| formula | space group | method | result | lab value |
|---|---|---|---|---|
| beryllium bromide | P42/nmc, no. 137 | rev-vdW-DF2 | V/N 23.8 Å^3/atom | BeBr2 (Ibam): volume = 26.77 Å³/atom (diffraction) |
| Cu4SBr2 | P21, no. 4 | r²SCAN+D4 | total magnetic moment per atom 0.00 μ_B/atom | - |
| CsCl-type ruthenium monosilicide | Pm-3m, no. 221 | linear response in PBEsol | electron-phonon interaction constant λ 0.14 | - |
| Sr2Mg7P | P-3, no. 147 | r2SCAN | density 2.24 g/cm^3; energy relative to competing phases 62 meV per atom; atomisation energy per atom 2.19 eV per atom; density of states at the Fermi level 0.35 per eV per atom | - |